Simulation summary

According to r2SCAN, CuLaZn (Imma) has a D_calc of 7.56 g cm⁻³, an energy relative to competing phases of 116 meV/atom, a cohesive energy (E_coh) of 3.28 eV per atom and a DOS at E_F of 0.91 per eV per atom. According to r2SCAN, Ca2LaO6Ta (Pc) has a volume of 13.6 A^3/atom. At the r2SCAN level, B4TaY (P6/mmm) (NM calculation) shows a D_calc of 8.39 g cm⁻³, a cohesive energy (E_coh) of 6.93 eV per atom and a DOS at E_F of 0.148 per eV per atom. According to r2SCAN+rVV10, Cl4FPa (I4/m) has a formation enthalpy of -2.51 eV per atom. According to r2SCAN, FeIrO4 (310) (I41md) has a specific surface energy of 1.51 J/m^2. At the Boltzmann equation in r2SCAN+U level, Ag2CuFeO4 (P2/m) shows a wave-like tunneling fraction of the lattice thermal conductivity at room temperature from the Boltzmann transport equation with r2SCAN+U of 1.04 % and a mean fractional linewidth ⟨Γ/ω⟩ at room temperature from the r2SCAN+U phonon Boltzmann equation of 1.26 %. According to r2SCAN+rVV10, antifluorite dipotassium monosulfide has a volume of 33.2 A^3/atom. In the lab, K2S (Fm-3m) shows a volume of 33.65 Å³/atom (diffraction). According to r2SCAN+rVV10, the (010) surface of TiTe5 (Cmcm) has a vacuum work function of 4.52 eV. According to HSE06+D3, SSeSn (P3m1) has a volume of 23.2 A^3/atom. According to r2SCAN+rVV10, CrVO4-type thallic phosphate (010) has a specific surface energy of 1.03 J/m^2. According to r2SCAN, CNTh2 (110) (P4/mmm) has a specific surface energy of 0.98 J/m^2. According to r2SCAN, CoInSc2 (Fm-3m) has a K_0 of 85 GPa.